DFT results

HSEsol run on TiGe2O6 (001) surface (C2, monoclinic), 11.6 Å slab finished: electron affinity χ = 4.3 eV
DFT (PBEsol) run on ilmenite nickel titanium trioxide (0001) surface (R-3, rhombohedral), 18.4 Å slab finished: electron affinity χ = 6.8 eV
r2SCAN+rVV10 run on bismuth tellurium iodide (P3m1, trigonal), 2D sheet, number of layers: 2 (remark: doubtful) finished: electron affinity χ = 3.9 eV
r2SCAN+D4 run on rhombohedral tetraaluminium tricarbide (11-20) surface, 8.3 Å slab finished: electron affinity χ = 3.7 eV
DFT (PBE) run on wurtzite GaN (P63mc), (10-10) surface, 11.2 Å film finished: electron affinity χ = 4.2 eV [observed: electron affinity 4.06 eV ((10-10) face, scanning tunnelling spectroscopy in vacuum)]
PW91 run on InAlAsSb (R3m), (11-20) surface, 4.4 Å film finished: electron affinity χ = 3.5 eV
HSE06@PBE run on indium gallium aluminum nitride InGaAlN3 (P21, monoclinic), (001) surface plane, 14.6 Å slab finished: electron affinity χ = 4.0 eV
PBE+D4 run on wurtzite InN (P63mc), (11-20) surface, 3.5 Å film finished: electron affinity χ = 4.3 eV [observed: InN (P63mc): electron affinity 5.8 eV]
SCAN run on scandium gallium aluminum nitride ScGaAlN3 (I4mm, tetragonal), (110) surface plane, 8.6 Å slab finished: electron affinity χ = 2.4 eV
PBE+D3(BJ) run on magnesium zinc chloride MgZnCl4 (P2/m, monoclinic), 2D sheet, 1L finished: electron affinity χ = 3.3 eV
DFT (r2SCAN) run on WMoS4, neutral Mo-on-W antisite in a sheet, 36-atom cell finished: electron affinity χ = 4.3 eV
HSE06@PBE run on caesium iodide (001) surface (Fm-3m, cubic), 7.6 Å slab finished: electron affinity χ = 1.2 eV [observed: CsI (Pm-3m): electron affinity 0.1 eV]
DFT (PBEsol) run on NaCl-type potassium hydride (001) surface, 5.6 Å slab (remark: doubtful: the cell, or its vacuum, may be too small for this result) finished: electron affinity χ = 0.7 eV
DFT (PBEsol) run on AgGaAsBr (010) surface (Cc, monoclinic), 12.5 Å slab finished: electron affinity χ = 4.2 eV
HSE06@PBE run on CdTeMoO6 (P-421m, tetragonal), 2D sheet, 1L finished: electron affinity χ = 4.2 eV
DFT (PBE) run on Cd2Hg2ZnTe5 (R3m), (11-20) surface, 4.6 Å film finished: electron affinity χ = 3.6 eV